1. Mn-Pt compound MnPt in P4/mmm: HSE06 hybrid DFT volume 15 A^3/atom [experiment: volume 13.79 Å³/atom (diffraction)]
2. HfTaV2Ge2 in P4mm: DFT (PBEsol) volume 15 A^3/atom
3. Pt-Ag-Zn compound Pt2Ag2Zn in I4/mmm: vdW-DF3-opt1 volume 15 A^3/atom
4. strontium bismuth oxide SrBi2O6 in P-31m: vdW-DF-cx volume 17 A^3/atom [experiment: volume 15.77 Å³/atom (diffraction)]
5. cadmium scandium carbide CdSc3C in Pm-3m: DFT (PBEsol) volume 18 A^3/atom
6. zirconium vanadium phosphide Zr3VP4 in P3m1: DFT (PBEsol) volume 17 A^3/atom
7. V-Ni compound V5Ni in Cmmm: HISS volume 12 A^3/atom
8. ZrSiC2 in P6_3mc: PET-OMAD-S+D3(BJ) (machine-learned potential) volume 13 A^3/atom
9. Ti-Co-Ni-Al compound Ti2Co3NiAl6 in I4mm: MACE-MPA-0 (machine-learned potential) volume 13 A^3/atom
10. Pd-Co-In compound PdCoIn2 in Fm-3m: HSE12s volume 17 A^3/atom
11. CaMgLaWO6 in Cm: SevenNet-0 (machine-learned potential) volume 14 A^3/atom
12. Li2SiS3 in Cc: DFT (PBEsol) volume 19 A^3/atom
13. SrBi2In2O7 in R32: DFT (PBEsol) volume 19 A^3/atom
14. ZnAlPTe in R3m: PET-OMat-S (machine-learned potential) volume 25 A^3/atom
15. magnesium mercury zinc sulfide Mg2Hg2ZnS5 in R3m: r2SCAN meta-GGA volume 23 A^3/atom
16. Ti-W compound Ti2W in Cmcm: MACE-MPA-0 (machine-learned potential) volume 16 A^3/atom
17. FeB-type HfSi, pressurized to 5 GPa: r2SCAN meta-GGA volume 16 A^3/atom [experiment: HfSi (Pnma) at ambient pressure: volume 16.97 Å³/atom (diffraction)]
18. barium platinum iridium germanide BaPtIrGe2 in I-4m2: r2SCAN meta-GGA volume 22 A^3/atom
19. Ga2AlAs3 in F222: DFT (PBEsol) volume 18 A^3/atom
20. Ga3TeSe2 in Cm: PET-OMAD-S+D3(BJ) (machine-learned potential) volume 25 A^3/atom
21. Ta-V-W-Ru compound TaVWRu in P4mm: PET-MAD-S 1.6 (machine-learned potential) volume 15 A^3/atom
22. RbBaAs in F-43m: DFT-LDA volume 39 A^3/atom
23. indium aluminum phosphide InAl5P6 in C222: GFN1-xTB (tight binding) volume 22 A^3/atom
24. LaAuGa2 in R-3m, -1.5% biaxial strain in the (0001) plane: r2SCAN+SOC volume 22 A^3/atom